| Compound | Space group | measured | Theory | Remark | Isotropic aggregate V_P [km s⁻¹] | Isotropic aggregate V_S [km s⁻¹] | Debye temperature Θ_D from the average sound velocity [K] |
|---|---|---|---|---|---|---|---|
| XA-type Mn2FeAl | - | - | HSE | doubtful | 5.374 | 3.018 | 402.7 |
| cubic SrMgGa2 | Fm-3m, cubic | - | MACE-MPA-0 (machine-learned potential) | - | 3.173 | 1.402 | 164.2 |
| cubic TaV2Ru | F-43m, cubic | - | PET-OMat-S (machine-learned potential) | - | 5.412 | 2.671 | 365.1 |
| NbCoSi | F-43m | - | PET-OMat-S (machine-learned potential) | - | 7.070 | 3.799 | 512.1 |
| cubic W3Rh | Pm-3m, cubic | - | SevenNet-l3i5 (machine-learned potential) | - | 4.468 | 1.676 | 225.6 |
| cubic Mg2HgPb | Fm-3m, cubic | - | LDA | - | 2.966 | 1.391 | 166.8 |
| rock-salt PbTe | Fm-3m | longitudinal speed of sound = 2900 m/s (NaCl type), transverse speed of sound = 1610 m/s (300 K, ultrasonic pulse-echo), Debye temperature = 168 K (rocksalt, single crystal, calorimetric, thermal relaxation calorimetry) | GGA-PBEsol | - | 3.124 | 1.806 | 185.3 |
| K2Au2SeS | Pmc21 | - | GGA-PBEsol | - | 1.848 | 0.915 | 96.67 |
| cubic ordered PdGe0.5Si0.5 | Fm-3m, cubic | - | MACE-MPA-0 (machine-learned potential) | - | 3.932 | 0.713 | 98.04 |
| orthorhombic In3GaAl2P6 | Pmm2, orthorhombic | - | r²SCAN | - | 5.854 | 3.286 | 383.4 |
| La4Ru4Si3Ge | I4mm | - | GGA-PBEsol | - | 4.257 | 2.367 | 284.8 |
| monoclinic Ca4TeSIBr | P2/m, monoclinic | - | HSE | - | 3.766 | 2.184 | 234.3 |
| cubic CaLaAuCu | F-43m, cubic | - | PET-OMAD-S (machine-learned potential) | - | 3.364 | 1.682 | 196.0 |
| cubic Nd3SiN | Pm-3m, cubic | - | MACE-MPA-0 (machine-learned potential) | - | 4.633 | 2.510 | 291.3 |
| Zr3TiPd2 | Amm2 | - | HSE | - | 5.090 | 2.570 | 321.6 |
| cubic Cs2PdH6 | Fm-3m, cubic | - | PET-OMAD-S (machine-learned potential) | - | 2.365 | 1.239 | 153.8 |
| monoclinic YLuF2Cl4 | C2, monoclinic | - | GGA-PBEsol | - | 4.539 | 2.273 | 281.8 |
| orthorhombic Ti2Ir2Rh3Pt | Fmmm, orthorhombic | - | HSE | - | 6.028 | 3.506 | 480.4 |
| monoclinic MgCdZn2Te2S2 | P2, monoclinic | - | GGA-PBEsol | - | 4.077 | 2.036 | 230.6 |
| Rb2NaIrO6 | Fm-3m | - | SevenNet-0 (machine-learned potential) | - | 3.479 | 1.846 | 245.0 |
| Zr2TiPd3Zn6 | Imm2 | - | GGA-PBEsol | - | 4.679 | 2.023 | 274.4 |
| K2TaRuO6 | Fm-3m | - | SevenNet-0 (machine-learned potential) | not the ground state | 7.083 | 3.969 | 564.3 |
| cubic PtGe2 | Fm-3m, cubic | - | MACE-MPA-0 (machine-learned potential) | - | 3.957 | 1.701 | 215.8 |
| TaW3Rh2 | Cmmm | - | GGA-PBEsol | - | 4.754 | 1.966 | 267.1 |